DFT results

Crystal & Symmetry & System & Functional & Remark & Result & observed \\
\hline
Al2 Ca1 Ni3 & P6/mmm & - & r2SCAN+rVV10 & - & average vacancy-set energy 1.72 eV & - \\
Ba7 Fe4 Mg1 Mn4 O24 & Cm & - & r2SCAN meta-GGA & - & net magnetization 0.7 μ_B/atom & - \\
12R-Ba₄CeMn₃O₁₂ & - & - & r2SCAN meta-GGA & - & maximum local moment m_max 2.42 Bohr magnetons; magnetization 0.00 T; energetic preference for ferromagnetism over the lowest-lying alternative ordering -46 meV per magnetic atom & - \\
Rh5Pt2 & I4/mmm & - & r2SCAN meta-GGA & - & net magnetization 0.0 μ_B/atom & - \\
CsAg3S2 & C2/m & - & DD-r2SCANH with spin-orbit coupling & - & E_g^dir − E_g (DD-r2SCANH) 0.02 eV & - \\
Pb1 Pr3 Pt8 & R3m & - & r2SCAN meta-GGA & - & atomic volume 20 A^3/atom & - \\
Bi2 O6 S1 & C2/c & element: O & r2SCAN, initial state alone & - & site-averaged O 1s BE (initial-state approximation) 527.56 eV; span of 1s core-level energies over all oxygen sites without final-state effects 0.48 eV & - \\
O4 Te1 Zn1 & P2/c & Hg_{Zn} & r2SCAN, against HSE06's band edges & - & defect donor level below the conduction band edge 1.54 eV; deepest defect energy level (above the VBM or below the CBM, whichever is closer) 1.17 eV & - \\
α-Mg₃N₂ & - & - & r2SCAN meta-GGA & - & theoretical density 2.74 g/cm³; ΔE vs. competing phases -366 meV atom⁻¹; cohesive energy E_c 3.86 eV per atom & density = 2.71 g/cm³ (body-centred cubic), cohesive energy = 439.58 kcal/mol (0 K) \\
As1 Ge1 W1 & C2/m & (101̄) facet & r2SCAN meta-GGA & - & specific surface energy 1.4 J/m2 & - \\
LiGe3AsTe5 & R3m & (0001) surface & r2SCAN+rVV10 & - & specific surface energy 0.4 J/m2 & - \\
C6 Mn2 N6 Os1 & P3̄1m & - & r2SCAN meta-GGA & - & theoretical density 3.56 g/cm³; ΔE vs. competing phases 130 meV atom⁻¹; cohesive energy E_c 5.97 eV per atom & - \\
Ba1 La5 Te8 & I4̄ & - & DFT (PBEsol) & - & shear modulus of elasticity 29 GPa; Young's modulus (Y) 73 GPa & - \\
Cu2 In2 S3 Se1 & C2 & - & HSE06 hybrid DFT & - & calculated E_g (direct) 1.18 eV; calculated E_gap with SO coupling 1.17 eV; theoretical density 4.94 g/cm³; ΔE vs. competing phases 4 meV atom⁻¹ & CuInSe0.5S1.5 (alloy, I-42d): band gap = 1.33 eV (film, 295 K, optical transmission) \\
orthorhombic SrBi₂Ta₂O₉ & Cmc2₁ & (100) facet & r2SCAN meta-GGA & - & ionization energy (IE) calculated with a semilocal XC functional 7.98 eV; electron affinity E_ea calculated with a semilocal XC functional 5.03 eV & SrBi2Ta2O9 (Cmc21): electron affinity = 3.4 eV (film, XPS) \\
NiTa2O6 & P-1 & - & r2SCAN+U & the magnetic order is undecided & maximum local moment m_max 1.70 Bohr magnetons; magnetization 0.21 T; energetic preference for ferromagnetism over the lowest-lying alternative ordering 0.0 meV per magnetic atom & NiTa2O6 (P42/mnm): ordered moment = 1.6 μB (for Ni, 1.5 K, neutron powder diffraction) \\
Au1 Cd15 Hg16 O16 Se16 & P1 & - & r2SCAN meta-GGA & - & atomic volume 21 A^3/atom & - \\
Al4 Ho1 Zr1 & F4̄3m & - & r2SCAN meta-GGA & - & shear modulus of elasticity 88 GPa; Young's modulus (Y) 206 GPa & - \\
C2 Nb2 V1 & C2/m & - & r2SCAN meta-GGA & - & theoretical density 7.09 g/cm³; ΔE vs. competing phases 39 meV atom⁻¹; cohesive energy E_c 7.16 eV per atom; density of states at the Fermi level 0.41 per eV per atom & - \\
Al1 Cr1 Cu1 & P4/nmm & - & r2SCAN, from the Fermi surface & - & average plasma frequency ω_p 2.08 eV & - \\
Ag1 Al1 Li2 & F4̄3m & - & r2SCAN meta-GGA & - & net magnetization 0.0 μ_B/atom & - \\
Al1 O6 Ru2 & P321 & - & r2SCAN meta-GGA & - & shear modulus of elasticity 134 GPa; Young's modulus (Y) 340 GPa & - \\
C3 N1 Ti4 & Pm3̄m & Clᵢ & r2SCAN meta-GGA & - & change in total magnetic moment of the cell on adding one Cl atom 0.00 Bohr magnetons & - \\
rock-salt TaC & - & - & r2SCAN meta-GGA & - & elongation of the equilibrium crystal habit 1; flatness of the minimum-surface-energy crystal shape 1; area fraction of the dominant facet family in the Wulff shape 100 %; area-weighted mean surface energy from the Wulff construction 1.679 J/m2; energy of formation for a particle 5 nanometres in size -0.514 eV per atom & TaC (phase not stated): mean surface energy = 1.29 J/m² (1373 K) \\